Calculations on MoTeS4 [P2/m] (+2% biaxial strain in the (100) plane) with rVV10 (remark: doubtful: it relaxed to a cell whose proportions differ from the given one's by over 8%) yield a magnetic moment per atom of 0.10 μB/atom.
With r²SCAN, we obtain for Mn3CrTa2 [R-3m] (remark: doubtful) a magnetic moment per atom of 0.75 μB/atom.
Calculations on Zr5VAu2 [P-4m2] with SCAN+rVV10 (remark: not the ground state) yield a magnetic moment per atom of 0.23 μB/atom.
With DFT-LDA, we obtain for AuAg2Ti [Fmmm] a magnetic moment per atom of 0.00 μB/atom.
Calculations on IrAgNiCo [Pmm2] (-0.5% uniaxial strain parallel to [010]) with GGA-PBEsol yield a magnetic moment per atom of 0.64 μB/atom.
With OFR2, we obtain for cubic FeBaO3 [Pm-3m] (at p = 3 GPa) a magnetic moment per atom of 0.70 μB/atom. Experimentally, FeBaO3 (cubic perovskite, Pm-3m) at ambient pressure has a saturation moment per atom of 0.7 μB (powder, in a saturating field, magnetisation).
With MN15-L, we obtain for gamma′-Co3Ti ((111) biaxial strain, ε = -2.4%) (remark: doubtful) a magnetic moment per atom of 0.68 μB/atom.
With GGA-PBEsol, we obtain for NiPtF6 [R-3] a magnetic moment per atom of 0.25 μB/atom. Experimentally, NiPtF6 (R-3) has a saturation moment per atom of 0.136 μB (LiSbF6 type, 4.2 K, magnetization vs 1/H).